Calculated properties

When Tl3TeO3F3 (R3m) is calculated with DFT-r2SCAN, the volume is 19.4 Å³ per atom.
We ran DFT-r2SCAN on the (001) surface of Sr5NiPd2Zn2 (Pnma) (no spin) and found that its work function is 2.65 eV.
Experiment gives InBO3 (R-3c) a band gap of 5.4 eV (powder). When InBO3 (P6_322, #182) is calculated with DFT-HSE06, the calculated band gap is 4.25 eV.
When CsHf2Zr3N6 (P-3m1) is calculated with DFT-r2SCAN, the bulk modulus is 176 GPa.
We ran DFT-r2SCAN on Co5NiPt2 intermetallic (P2/m, #10) (remark: the magnetic order is undecided) and found that its largest atomic moment is 2.08 μB, its magnetisation is 1.33 T and its size of the spin polarisation at Fermi level is 59 %.
We ran r2SCAN+rVV10 on CaLa3Ga4 (Pmmn) and found that its calculated band gap is 0.00 eV.
We ran a Pourbaix diagram (r2SCAN, with tabulated energies of ions and oxides) on SrZr2CN2 (P-3m1, #164) (pH: 1) and found that its driving force to decompose in water at pH 1 and 0.3 V is 2.47 eV per atom, its share of its atoms other than O and H that dissolve or leave as gas at pH 1 and 0.3 V is 67 % and its volume of the solids with oxygen that it turns into at pH 1 and 0.3 V, over its own is 0.8.
When the (120) surface of Zn2OH(OH) (Pmn21) is calculated with DFT-r2SCAN, the surface energy is 0.76 J/m².
We ran DFT-HSE06 on cadmium aluminum tin nitride (CdAl2SnN4) (Pc, #7) and found that its calculated least direct gap is 2.61 eV and its calculated band gap with spin-orbit coupling is 2.61 eV.
When Mg27Te17Se6S4 (F-43m) is calculated with a hybrid's calculation of manganese's light (HSE06 ΔSCF on r2SCAN+U's structure, scaled to measurement), the energy of Mn²⁺'s emission is 2.47 eV.
We ran r2SCAN+U on magnesium nickel platinum oxide (Mg5NiPt2O8) (P4/mmm, #123) and found that its volume is 11.0 Å³ per atom.
We ran a learned potential, on slabs that it relaxed and DFT didn't on lithium vanadium oxide (LiV3O4) (Pm-3m, #221) (face: (3 1 0)) and found that its mean surface energy of the equilibrium shape, from slabs that a learned potential relaxed and DFT didn't is 1.10 J/m², its share of the equilibrium shape on its main form of face, from slabs that a learned potential relaxed and DFT didn't is 100 %, its flatness of the equilibrium shape, from slabs that a learned potential relaxed and DFT didn't is 1, its elongation of the equilibrium shape, from slabs that a learned potential relaxed and DFT didn't is 1, its sphericity of the equilibrium shape, from slabs that a learned potential relaxed and DFT didn't is 0.81 and its share of the equilibrium shape on {310}, from slabs that a learned potential relaxed and DFT didn't is 0.00 %.
When RbHf2Ti3C4O2 (P-3m1, #164) is calculated with DFT-r2SCAN, the shear modulus is 128 GPa and the Young's modulus is 313 GPa.
We ran DFT-HSE06 on Zn23Cr7TiSnN32 (Cm, #8) and found that its calculated band gap is 2.15 eV.
When KBaMg3As3 (P4/nmm) is calculated with r2SCAN+rVV10, the bulk modulus is 40 GPa.
When KSc2HfTaN5 (R3m, #160) is calculated with r2SCAN+rVV10, the density is 7.52 g/cm³, the energy above competing phases is 56 meV/atom, the cohesive energy is 6.58 eV/atom and the states at Fermi level is 0.16 per eV per atom.
We ran DFT-r2SCAN on the (110) surface of YHfAg6 (P4mm) and found that its surface energy is 1.05 J/m².
We ran DFT-r2SCAN on CaSn intermetallic (Cmcm, #63) and found that its density is 4.35 g/cm³, its energy above competing phases is -44 meV/atom, its cohesive energy is 3.42 eV/atom and its states at Fermi level is 0.41 per eV per atom.
Experiment gives NaPO3 (amorphous) a density of 2.48 g/cm³ (metaphosphate glass). When NaPO3 (P-1, #2) is calculated with DFT-r2SCAN, the density is 2.69 g/cm³, the energy above competing phases is -71 meV/atom and the cohesive energy is 5.00 eV/atom.
When potassium scandium telluride (KSc3Te4) (P-3m1, #164) is calculated with r2SCAN+rVV10, the bulk modulus is 45 GPa.
We ran DFT-r2SCAN on titanium beryllium germanide (TiBeGe) (P6_3/mmc, #194) and found that its bulk modulus is 133 GPa.
Experimentally, CdTe (F-43m) has a density of 5.854 g/cm³ (given as specific gravity) and a cohesive energy of 94.6 kcal/mol, or 2.05 eV per atom (atomization energy per formula unit). We ran r2SCAN+rVV10 on cadmium telluride (CdTe) (Pnnm, #58) and found that its density is 5.71 g/cm³, its energy above competing phases is 20 meV/atom and its cohesive energy is 2.41 eV/atom.
We ran DFT-r2SCAN on SrCaEr6Ir14Si14 (Pmm2, #25) and found that its shear modulus is 94 GPa and its Young's modulus is 239 GPa.
Measurements on Nd2NiO4 (P42/ncm) find an ordered moment of 3.2 μB (for Nd, at 1.5 K, by neutron diffraction, on a polycrystal). When Nd2NiO4 (P42/ncm) is calculated with r2SCAN+U (remark: 4f moments left out), the largest atomic moment is 1.61 μB, the magnetisation is 0.00 T and the lead of parallel spins over the best other order is -119 meV per magnetic atom.
When InSiAsO6 (P312) is calculated with DFT-r2SCAN, the bulk modulus is 211 GPa.
When SbO(PO4) (C2/c, #15) is calculated with r2SCAN+rVV10, the shear modulus is 51 GPa and the Young's modulus is 131 GPa.
When Ti13Se10S16 (P-3m1, #164) is calculated with r2SCAN+rVV10, the bulk modulus is 40 GPa.
When AlSi2Te (P-3m1) is calculated with r2SCAN+D4, the bulk modulus is 37 GPa.
In the lab, Cs3Mg2Cl7 (I4/mmm) shows a volume of 27.95 Å³/atom (diffraction). We ran DFT-r2SCAN on cesium magnesium chloride (Cs3Mg2Cl7) (I4/mmm, #139) and found that its volume is 29.3 Å³ per atom.
When Ba4Sn3O10 (C2/c) is calculated with DFT-r2SCAN, the density is 5.52 g/cm³ and the cohesive energy is 5.03 eV/atom.
We ran r2SCAN+U on Cr2TiO5 (C2/c) and found that its bulk modulus is 204 GPa.
We ran DFT-r2SCAN on HfTaGaB3 (Cmcm) and found that its bulk modulus is 221 GPa.